Compound  Space group  System  Method  Remark  V/N [Å3/atom]  measured
AlB3N4  Imm2  -  GFN1-xTB (tight binding)  doubtful: it relaxed to a cell whose proportions differ from the given one's by over 8%  11.6  -
Y2Ga2Ge2N  I4/mmm  -  PET-OMAD-S (machine-learned potential)  -  18.2  -
Pt5LiAg2  I4/mmm  +3% biaxial strain in the (001) plane  DFT-PBEsol  -  15.2  -
rocksalt HfN  Fm-3m  -  WC  -  11.5  volume 11.53 Å³/atom (diffraction)
TlAgMnSnI6  R3  -  DFT (LDA)  -  34.0  -
C10H12N2O8S2  P-1  at p = 1 GPa  HSE06+D3(BJ)  -  9.8  C10H12N2O8S2 (P-1) at ambient pressure: volume 10.53 Å³/atom (diffraction)
PdBi2F12  P-1  -  rev-vdW-DF2  -  13.4  -
AlB2-type MoB2  -  -1% axial strain in the [1-100] direction  DFT (r2SCAN)  -  8.7  unstrained MoB2 (P6/mmm): volume 8.14 Å³/atom (diffraction)
Ba2SrRuS6  I4/m  at p = 4.5 GPa  DFT-PBEsol  -  22.6  -
Na2Li2MgZnTe4  Cm  +2.4% axial strain in the [010] direction  hybrid DFT (HSE06)  -  27.6  -
VCrP  P-31m  -  DFT (r2SCAN)  -  14.2  -
Mg2SeS  P-4m2  -1% axial strain in the [100] direction  SevenNet-l3i5 (machine-learned potential)  -  24.9  -